DFT results

We ran DFT-PBEsol on BaNiSn3 in I4mm and found that its enthalpy of formation is -0.55 eV atom⁻¹.
When Al₆Pb₅ in No. 167 is calculated with hybrid DFT (HSE06), the enthalpy of formation is 0.29 eV atom⁻¹.
We ran AM05 on ScPtPd₂ in No. 123 and found that its enthalpy of formation is -0.91 eV atom⁻¹.
When Ti₂GaC in No. 160 is calculated with RPA@r²SCAN, the enthalpy of formation is -0.77 eV atom⁻¹.
When Fe₂As₂O₇ in No. 12 is calculated with DFT-PBEsol, the enthalpy of formation is -1.12 eV atom⁻¹.
When MnVFe10 in C2/m is calculated with MS-PBEl (remark: doubtful: it includes the strain energy of another functional's geometry), the enthalpy of formation is -0.03 eV atom⁻¹.
When MgHg₄SeTe₄ in No. 44 is calculated with PET-OMat-S (machine-learned potential), the enthalpy of formation is -0.30 eV atom⁻¹.
When titanium tin carbide in No. 160 is calculated with PET-OMat-S (machine-learned potential), the enthalpy of formation is -0.73 eV atom⁻¹.
We ran DFT (LDA) on Ru₂PtAl₃ in No. 65 (remark: doubtful: it includes the strain energy of another functional's geometry) and found that its enthalpy of formation is -0.85 eV atom⁻¹.
When Ba2CdIn2O6 in C2/m is calculated with DFT-PBEsol, the enthalpy of formation is -1.67 eV atom⁻¹.
When In₂GaPSb₂ in No. 115 is calculated with AM05, the enthalpy of formation is -0.12 eV atom⁻¹.
When Mg₂Zn₃S₂Se₃ in No. 160 is calculated with SOGGA, the enthalpy of formation is -0.87 eV atom⁻¹.
When KPtO₆I in No. 149 is calculated with DFT (LDA), the enthalpy of formation is -1.07 eV atom⁻¹.
We ran RPA@r²SCAN on sodium metathioantimonite in No. 160 and found that its enthalpy of formation is -0.77 eV atom⁻¹.
When TaNb₂Se₆H₃ in No. 8 is calculated with DFT (LDA) (remark: doubtful: it includes the strain energy of another functional's geometry), the enthalpy of formation is -0.87 eV atom⁻¹.
When Cd₃HgZn₃Se₇ in No. 160 is calculated with PET-MAD-S 1.6 (machine-learned potential), the enthalpy of formation is -0.71 eV atom⁻¹.
When vanadium diboride in No. 166 is calculated with rSCAN (remark: doubtful: it includes the strain energy of another functional's geometry), the enthalpy of formation is -0.68 eV atom⁻¹. When VB2 (P6/mmm) is measured, the formation enthalpy is -212.1 kJ/mol (298 K, solute-solvent drop calorimetry).
When Mg3Pt2Au in P4/mmm is calculated with OFR2, the enthalpy of formation is -0.75 eV atom⁻¹.
We ran optB88-vdW on SrPb₂SnTe₄ in No. 123 and found that its enthalpy of formation is -0.74 eV atom⁻¹.
We ran DFT-PBEsol on MgAg₂SnS₄ in No. 121 and found that its enthalpy of formation is -0.55 eV atom⁻¹.
When BeCdSe2 in Pna21 is calculated with MACE-MPA-0 (machine-learned potential), the enthalpy of formation is -0.68 eV atom⁻¹.
We ran DFT (LDA) on Ga3Al5 in Cmmm and found that its enthalpy of formation is 0.03 eV atom⁻¹.
When RbAgSe in P4/nmm is calculated with DFT (r2SCAN), the enthalpy of formation is -0.78 eV atom⁻¹.
When Mg2CdHgZnSe5 in Cm is calculated with DFT (r2SCAN), the enthalpy of formation is -0.95 eV atom⁻¹.